First-principles data

When the (0001) surface of WPb2 (P6222) (7.6 Å film) is calculated with DFT-PBEsol, the work function is 4.27 eV. In the lab, Ca2N (R-3m) shows a work function of 2.6 eV (plane perpendicular to the anionic electron layer). When the dicalcium nitride (11-20) surface (R-3m) (8.9 Å thick) is calculated with DFT (r2SCAN), the work function is 2.26 eV. We ran PBE+D3(BJ) on a 2D sheet of ordered W0.5Mo0.5Te2 (Pmn2_1) (thickness 1 layer) (remark: doubtful: the result may have an error that comes from the set-up or the analysis) and found that its work function is 4.42 eV. We ran DFT-PBE on a slab cut parallel to the (111) plane of ScMg3 (roughly 8 Å in thickness, outermost Mg sites occupied by Pt) and found that its work function is 3.74 eV. When the Sn3Hg (0001) surface (P6_3/mmc) (5.5 Å thick) is calculated with DFT (r2SCAN), the work function is 4.39 eV. When the (001) surface of β-SbO2 (C2/c) (6.5 Å film) is calculated with PBE+rVV10L, the work function is 5.08 eV. When the (001) surface of alpha-ZrSi (Pnma) (7.9 Å film) is calculated with BLYP, the work function is 3.18 eV. When the (001) surface of MgPt2Al (P21) (14.9 Å film) is calculated with WC, the work function is 4.09 eV. We ran DFT-PBEsol on a slab cut parallel to the (11-20) plane of aluminum arsenide (roughly 9 Å in thickness, outermost As sites occupied by N) and found that its work function is 5.82 eV. We ran DFT (r2SCAN) on a 2D sheet of NbTaAl2Te8 (remark: doubtful) and found that its work function is 4.94 eV. We ran BLYP on the B1 cadmium oxide (0 0 1) surface (9.4 Å thick) (remark: doubtful) and found that its work function is 4.74 eV. We ran DFT-PBE on a sheet of Ti3TeS2Se3 (remark: doubtful) and found that its work function is 5.18 eV. When the W2CSi (11-20) surface (P-6m2) (5.9 Å thick) is calculated with DFT (r2SCAN), the work function is 4.35 eV. When a neutral Te monovacancy (next to 6 Sb) in a sheet of GST124 (simulation box of 28 atoms) is calculated with optB86b-vdW (remark: doubtful), the work function is 4.51 eV. We ran DFT-PBEsol on the (110) surface of Fe2PtNi3 (P4/mmm) (3.6 Å film) and found that its work function is 4.99 eV. When the (110) surface of L10 FePt (P4/mmm) (5.7 Å film) is calculated with DFT-PBEsol, the work function is 5.11 eV. We ran DFT-PBEsol on the (110) surface of L10 NiFe (P4/mmm) (7.0 Å film) and found that its work function is 4.73 eV. We ran DFT-PBE on a slab cut parallel to the (10-10) plane of ordered W0.5Mo0.5Ge (roughly 8 Å in thickness, outermost Ge sites occupied by P) and found that its work function is 4.55 eV. When the PtOsO4 (0 1 0) surface (Cmmm) (9.7 Å thick) is calculated with DFT-PBE, the work function is 6.20 eV. When the PtCu (1 1 0) surface (P4/mmm) (7.8 Å thick) is calculated with DFT-PBE, the work function is 5.18 eV. When a slab cut parallel to the (111) plane of Cu3Au (~11 Å thick) is calculated with DFT (r2SCAN), the work function is 4.92 eV. When a slab cut parallel to the (311) plane of gold (roughly 9 Å in thickness, outermost Au sites occupied by Pt) is calculated with DFT-PBE, the work function is 5.37 eV. We ran DFT-PBEsol on a vanadium atom occupying a Ta lattice site in a sheet of WTaS4 (1 in every 6 substituted) and found that its work function is 5.85 eV. We ran DFT-PBEsol on a slab cut parallel to the (110) plane of nickel (roughly 7 Å in thickness, outermost Ni sites occupied by Fe) and found that its work function is 4.03 eV. We ran SCAN on the InPd2Lu2 (1 0 0) surface (P4/mbm) (11.3 Å thick) and found that its work function is 3.36 eV. When the NiCoGeSi (0 1 0) surface (Pmc2_1) (11.6 Å thick) is calculated with DFT-PBEsol, the work function is 4.37 eV. We ran DFT (r2SCAN) on the C14 Os2Zr (10-10) surface (4.5 Å thick) and found that its work function is 3.88 eV. As measured, NbSe2 (P63/mmc) has a work function of 5.9 eV. We ran rev-vdW-DF2 on a sheet of 2H-NbSe2 (P63/mmc) (3 layers) and found that its work function is 5.82 eV. When the (001) surface of Nb4N5 (I4/m) (4.3 Å film) is calculated with DFT-PBEsol, the work function is 3.49 eV. We ran DFT-PBEsol on the (111) surface of Pt3Hg (Pm-3m) (11.5 Å film) and found that its work function is 5.32 eV. When TaS2 (P63/mmc) is measured, the work function is 5.6 eV. We ran RPBE on a 2D sheet of tantalum disulfide (R-3m) (thickness of 3 layers) and found that its work function is 4.98 eV. Experiment gives the (111) surface of Pd (Fm-3m) a work function of 5.55 eV ((111) face). We ran DFT (r2SCAN) on the palladium (1 1 1) surface (15.9 Å thick) and found that its work function is 5.22 eV.